compound  space group  system  theory  remark  result  experimental value
orthorhombic ordered PbSe0.5Te0.5  Pmn21  (100) face, 4.5 Å film  r²SCAN  -  theoretical minimum direct band gap 1.638 eV  bulk PbSe0.5Te0.5 (alloy, Fm-3m): band gap = 0.3 eV (300 K, optical gap)
Hf2 Si1 Zn1  -  (010) slab, about 9 Å thick (on the ordered crystal's own axes), with Hg for the outermost Zn  HSE03  -  theoretical electronic band gap 0.00 eV  -
trigonal Co7 Ti5  P-3m1  -  PBEsol  -  formation energy from the elements -0.35 eV per atom  -
orthorhombic SrCuO2  -  As_O (3-fold site), 1 in 16  PBEsol  -  D(E) averaged from about 0.4 eV below to about 0.4 eV above EF 0.241 states/eV per atom  -
tetragonal Cu1 La2 Rh4 Sn3  P-4m2  Sn_i^{×}, 30-atom cell, from the pure elements  SevenNet-l3i5 (machine-learned potential)  doubtful: it relaxed to a cell whose proportions differ from the given one's by over 8%  defect formation enthalpy ΔHf 0.86 eV  -
tetragonal Ni3 Sb1  I4/mmm  (100) face, 7.3 Å film  r²SCAN  -  D(E) averaged from about 0.2 eV below to about 0.2 eV above EF 1.275 states/eV per atom  -
tetragonal Al3 Cu1 Ir1 Ni1  P4mm  -  v2-sregTM  -  D(E) averaged from about 0.4 eV below to about 0.4 eV above EF 0.259 states/eV per atom  -
orthorhombic O1 Pd1 Sc3  Cmcm  -  PBEsol  -  D(E) averaged from about 0.4 eV below to about 0.4 eV above EF 0.807 states/eV per atom  -
rhombohedral As2 Pt1 Rb4  R-3m  Te_As, 1 in 8  r²SCAN+SOC  -  D(E) averaged from about 0.4 eV below to about 0.4 eV above EF 0.614 states/eV per atom  -
tetragonal In1 Mg2 Pt1 Sr1  I4mm  (100) face, 10.9 Å film  LDA  -  work function φ 2.89 eV  -
orthorhombic Hf1 Pt1 Si2  Pmn21  -  PBEsol  -  atomic volume 15.2 Å3/atom  -
rhombohedral O1 Zn1  R3m  V_Zn^{×} (site 3 of 3), 24-atom cell, O-rich  MACE-MPA-0+D3(BJ) (machine-learned potential)  -  defect formation enthalpy ΔHf 2.02 eV  -
cubic In1 Ni1 Ti1 Zn1  F-43m  V_Zn^{×}, 32-atom cell  PBEsol  -  D(E) averaged from about 0.4 eV below to about 0.4 eV above EF 0.523 states/eV per atom  -
monoclinic Cu1 Rb1 Te3  C2/c  Pd_Cu, 1 in 6  r²SCAN+SOC  doubtful: it includes the strain energy of another functional's geometry  substitution energy E_sub -0.47 eV  -
Nb2Mn3Ge  P63/mmc  Ta substituting for Nb, 1 in 12  SOGGA  doubtful: it includes the strain energy of another functional's geometry  substitution energy E_sub -0.13 eV  -
cubic Al1 Fe1 Hf1 Pt1  F-43m  (110) face, 8.7 Å film  mBEEF  -  theoretical electronic band gap 0.00 eV  -